formula, space group, theory, total magnetic moment per atom [μB per atom], expt.
RbInSn2Te6, P1, DFT (r2SCAN), 0.0, -
CdFe2OCl6, #148, r2SCAN+U, 0.0, -
Gd3AlO6, #36, DFT (r2SCAN), 0.7, -
Pt6Al2Si, #189, DFT (r2SCAN), 0.0, -
Ti4MoAs4, #87, DFT (r2SCAN), 0.0, -
LiAcTiO4, #129, DFT (r2SCAN), 0.0, -
Ni4CuAl8, #166, DFT (r2SCAN), 0.0, -
dolomite-type MnSn(BO3)2, -, r2SCAN+U, 0.0, "saturation moment per atom 0.502 μB (powder, in a saturating field, 1.8 K, saturation magnetization in fields up to 14 T)"